Computed values

| compound | symmetry | system | theory | remark | maximum spin magnetic moment on a single atom [μ_B] | expt. |
|---|---|---|---|---|---|---|
| Li2CdVF7 | Imma | - | PBE+U | - | 1.890 | - |
| Zn2NiO3 | P-3m1 | - | HSEsol | - | 1.703 | - |
| Fe3SO6 | R3 | - | HSEsol | - | 4.017 | - |
| ScRuNi2O6 | R3 | - | rSCAN | not the ground state | 1.927 | - |
| CrFeO3 | R3c | - | PBEsol+U | - | 3.890 | - |
| HfVO4 | Pmn21 | - | LAK | - | 1.009 | - |
| MnFePdNi5 | P4/mmm | - | PBE | - | 3.720 | - |
| VO2 | Pnma | - | PBEsol | - | 1.017 | - |
| rhombohedral BiFeO3 | R3c | +3% biaxial strain in the (0001) plane | PBEsol | - | 3.657 | unstrained BiFeO3 (rhombohedrally distorted perovskite, R3c): ordered moment = 4.11 μB (single crystal, for Fe) |
| BaCaV2O6 | P4/mmm | - | PBEsol | doubtful | 0.333 | - |
| CdCoC2O6 | R-3 | - | r²SCAN | - | 2.720 | - |
| ZnFeC2O6 | R-3 | - | AM05+U | - | 3.796 | - |